Simulation summary

In4Al3P6Bi (Cm) by r2SCAN (remark: doubtful) -> directionally averaged hole effective mass (harmonic mean) 0.230 mₑ
ScGa$_{4}$N$_{5}$ (I$\bar{4}$m2, #119) by MS-PBEl -> mean atomic volume 12.2 Å³/atom
CuAl$_{7}$ (Pmmm, #47) by r2SCAN -> ρ(300 K) 4.1 μΩ-cm
Ti$_{4}$CuZn (P4/mmm, #123) by PET-OMat-S (machine-learned potential) -> ω$_{max}$(Γ) of the simulation cell 278.6 1/cm
PbCd$_{3}$SeS$_{3}$ (Cm, #8) by r2SCAN -> mean electronic dielectric constant ε$_{∞}$ 6.095, static refractive index n(0) averaged over directions 2.469
RbCsI$_{2}$O$_{6}$ (Pm, #6) by r2SCAN -> electron band mass 0.59 mₑ
Sc$_{6}$CoNi$_{3}$Zn$_{2}$ (I4mm, #107), (001) plane strained biaxially by +0.8% by optB88-vdW -> DOS near E$_{F}$ (about ±0.4 eV) 0.727 states/eV per atom
HgZnSn$_{2}$As$_{4}$ (I$\bar{4}$, #82) by PBEsol -> min. optical phonon freq. at Γ (imag. as negative) 37.40 1/cm
Pd$_{7}$Cd (Fm$\bar{3}$m, #225) by GFN1-xTB (tight binding) -> min. optical phonon freq. at Γ (imag. as negative) 68.03 1/cm
wurtzite boron nitride by r2SCAN+rVV10 -> mean atomic volume 5.9 Å³/atom; vs lab value: BN (F-43m): volume = 5.91 Å³/atom (diffraction)
SnSi$_{11}$ (P$\bar{4}$m2, #115), with the lattice vectors of GeSi$_{11}$ by TASK -> calculated minimum direct energy gap 0.583 eV
Ga$_{3}$AlAsSb$_{3}$ (P3m1, #156), -2% [11$\bar{2}$0] uniaxial strain by HSE06 -> mean atomic volume 27.2 Å³/atom
Au$_{2}$CdZn (P4/mmm, #123) by SOGGA -> mean atomic volume 16.6 Å³/atom
AlBN$_{2}$ (Pm, #6), +1% [100] uniaxial strain by r2SCAN+rVV10 -> mean atomic volume 9.5 Å³/atom
CuInSSe (I2$_{1}$2$_{1}$2$_{1}$, #24), -2.25% strain along the [001] axis, no transverse cell relaxation by CHGNet 0.3.0 (machine-learned potential) -> strain energy E$_{s}$ 2.107 meV atom⁻¹, uniaxial tensile stress (negative in compression) -1.271 GPa
Ni$_{3}$Ga$_{2}$In (P4/mmm, #123) by mBEEF -> calculated band gap 0.00 eV
Sr$_{2}$YS$_{3}$ (P$\bar{3}$m1, #164) by AM05 -> E$_{form}$ -2.20 eV atom⁻¹
Ti$_{3}$Ir$_{2}$NiZnAl$_{2}$ (Amm2, #38) by MS-B86bl -> mean atomic volume 14.6 Å³/atom
WAlO$_{4}$ (C2/m, #12), (001) plane strained biaxially by -1% by PBEsol -> min. optical phonon freq. at Γ (imag. as negative) 152.8 1/cm
CsCl-type CuPd by rev-vdW-DF2 -> mean atomic volume 13.4 Å³/atom; vs lab value: volume = 13.34 Å³/atom (diffraction)
Hf$_{2}$ZrGeO$_{8}$ (C222, #21) by LDA -> calculated band gap 4.00 eV
K$_{4}$PtP$_{2}$S$_{8}$ (P$\bar{1}$, #2) by B3LYP -> bulk modulus 11 GPa
YLuGa2Te6 (Cm) by rVV10 -> mean atomic volume 34.4 Å³/atom
RbCs$_{4}$AuP$_{2}$ (R$\bar{3}$m, #166) by HSE06 -> calculated minimum direct energy gap 1.763 eV
CaMgGa$_{3}$ (I$\bar{4}$m2, #119) by WC -> DOS near E$_{F}$ (about ±0.2 eV) 0.235 states/eV per atom
Y$_{2}$AlInO$_{6}$ (P2$_{1}$/c, #14), with the lattice vectors of Sc$_{2}$AlInO$_{6}$ by PBEsol -> ε(0) 15.3
MgLa$_{2}$SiO$_{6}$ (I4/m, #87), (001) plane strained biaxially by -2.4% by r2SCAN -> strain energy E$_{s}$ 15.49 meV atom⁻¹, mean in-plane normal stress in the tension-positive convention -9.765 GPa
LaAgOS (Cmme) by r2SCAN -> ρ 6.225 g/cm³, average nearest-neighbor distance ⟨d$_{NN}$⟩ 2.399 Å, lattice parameter along the a axis 5.774 Å, cell parameter along the b axis 5.775 Å, lattice parameter c 9.435 Å, ⟨d⟩ from the Ag site to its 2 NNs 2.418 Å; vs lab value: LaAgOS (P4/nmm): density = 6.3 g/cm³ (directly measured, not from X-ray cell, measured density)
HfWGa (Imma, #74) by BLYP -> DOS near E$_{F}$ (about ±0.2 eV) 0.659 states/eV per atom
PbSiTeO$_{6}$ (P312, #149) by LDA (remark: doubtful: it includes the strain energy of another functional's geometry) -> E$_{form}$ -2.00 eV atom⁻¹
ceria (CeO2) (Fm-3m), +0.5% biaxial strain in the (111) plane by r2SCAN (remark: without LO-TO splitting) -> ω$_{max}$(Γ) 432 1/cm; vs lab value: unstrained CeO2 (fluorite, Fm-3m): highest zone-centre phonon = 465 cm⁻¹
Tl$_{3}$In$_{5}$S$_{4}$ (P3m1, #156) by HSE06 -> bulk modulus 19 GPa